{"formula": "MoS2", "case": "sheet", "xc": "non-SCC DFTB+LJ (tight binding)", "remark": "without LO-TO splitting", "ω_max(Γ) [cm^-1]": 727}
{"formula": "B3 AlP", "case": "+1.6% isotropic strain within the (001) plane", "xc": "DFT (PBE)", "remark": "without LO-TO splitting", "ω_max(Γ) [cm^-1]": 420, "lab value": "unstrained AlP (sphalerite, F-43m): zone-centre TO phonon 439 cm⁻¹ (298 K)"}
{"formula": "Ru2FeNiSi8", "sg": "R3m", "xc": "SevenNet-l3i5 (machine-learned potential)", "remark": "without LO-TO splitting", "ω_max(Γ) [cm^-1]": 409}
{"formula": "Cd5SeTe4", "sg": "R3m", "xc": "MACE-MPA-0 (machine-learned potential)", "remark": "without LO-TO splitting", "ω_max(Γ) [cm^-1]": 173}
{"formula": "Ag2Sc2TeSe3", "sg": "Fmm2", "xc": "DFT (r2SCAN)", "remark": "without LO-TO splitting", "ω_max(Γ) [cm^-1]": 273}
{"formula": "MgCdTe2", "sg": "P4/mmm", "case": "ε_[001] = -1.5%, uniaxial", "xc": "DFT (LDA)", "remark": "without LO-TO splitting", "ω_max(Γ) [cm^-1]": 189}
{"formula": "CdZnSnGeO6", "sg": "R3", "xc": "DFT (PBEsol)", "remark": "without LO-TO splitting", "ω_max(Γ) [cm^-1]": 634}
{"formula": "CrRuAs2", "sg": "Pmc21", "xc": "MACE-MPA-0 (machine-learned potential)", "remark": "without LO-TO splitting", "ω_max(Γ) [cm^-1]": 226}
{"formula": "Ba2SrTi3O9", "sg": "Cmmm", "xc": "DFT (PBE)", "remark": "without LO-TO splitting", "ω_max(Γ) [cm^-1]": 713}
{"formula": "Mg2ZnO3", "sg": "P-3m1", "case": "-0.8% biaxial strain in the (0001) plane", "xc": "DFT (PBEsol)", "remark": "without LO-TO splitting", "ω_max(Γ) [cm^-1]": 624}
{"formula": "NbMnCoAl", "sg": "F-43m", "case": "-1.5% biaxial strain in the (001) plane", "xc": "DFT (LDA)", "remark": "without LO-TO splitting", "ω_max(Γ) [cm^-1]": 361}
{"formula": "SnSiO4", "sg": "Cmmm", "case": "on the lattice of SnGeO4", "xc": "MACE-MPA-0 (machine-learned potential)", "remark": "without LO-TO splitting", "ω_max(Γ) [cm^-1]": 735}
{"formula": "Ga4InP3As2", "sg": "Cm", "xc": "GFN1-xTB (tight binding)", "remark": "without LO-TO splitting", "ω_max(Γ) [cm^-1]": 343}
{"formula": "MgCd2ZnSe4", "sg": "R3m", "xc": "DFT (PBEsol)", "remark": "without LO-TO splitting", "ω_max(Γ) [cm^-1]": 301}
{"formula": "AlBN2", "sg": "P3m1", "case": "ε_[0001] = +1.2%, uniaxial", "xc": "CHGNet 0.3.0 (machine-learned potential)", "remark": "without LO-TO splitting", "ω_max(Γ) [cm^-1]": 935}
{"formula": "rock-salt NbC", "sg": "Fm-3m", "case": "-2.4% biaxial strain in the (001) plane", "xc": "DFT (PBEsol)", "remark": "without LO-TO splitting", "ω_max(Γ) [cm^-1]": 623, "lab value": "unstrained NbC (Fm-3m): zone-centre TO phonon 17 THz (zone-centre optical mode, TO and LO not distinguished)"}
{"formula": "Mo3RuCo2Si3", "sg": "P3m1", "xc": "PET-OMat-S (machine-learned potential)", "remark": "without LO-TO splitting", "ω_max(Γ) [cm^-1]": 323}
{"formula": "Ba2InVO6", "sg": "P4/mmm", "xc": "PET-OMAD-S (machine-learned potential)", "remark": "without LO-TO splitting", "ω_max(Γ) [cm^-1]": 735}
{"formula": "CsLu2CAs", "sg": "P4mm", "xc": "PET-OMat-S (machine-learned potential)", "remark": "without LO-TO splitting", "ω_max(Γ) [cm^-1]": 362}
{"formula": "alpha-cristobalite SiO2", "sg": "P41212", "case": "+1.5% isotropic strain within the (001) plane", "xc": "DFT (PBEsol)", "remark": "without LO-TO splitting", "ω_max(Γ) [cm^-1]": 1192, "lab value": "unstrained SiO2 (P41212): highest zone-centre phonon 1196 cm⁻¹ (powder, infrared spectroscopy)"}
{"formula": "HgSb3", "sg": "Pm-3m", "xc": "MACE-MPA-0 (machine-learned potential)", "remark": "without LO-TO splitting", "ω_max(Γ) [cm^-1]": 52}
{"formula": "B2 AuZn", "sg": "Pm-3m", "case": "+3% shear strain between [001] and [110]", "xc": "PBE+D4", "remark": "doubtful: the differences between the cells may be largely numerical noise or rounding; without LO-TO splitting", "ω_max(Γ) [cm^-1]": 178}
{"formula": "cubic RbPbBr3", "sg": "Pm-3m", "xc": "DFT (LDA)", "remark": "without LO-TO splitting", "ω_max(Γ) [cm^-1]": 115}
{"formula": "InGaSb2", "sg": "P3m1", "case": "-1% isotropic strain within the (10-10) plane", "xc": "PET-MAD-S 1.6 (machine-learned potential)", "remark": "without LO-TO splitting", "ω_max(Γ) [cm^-1]": 210}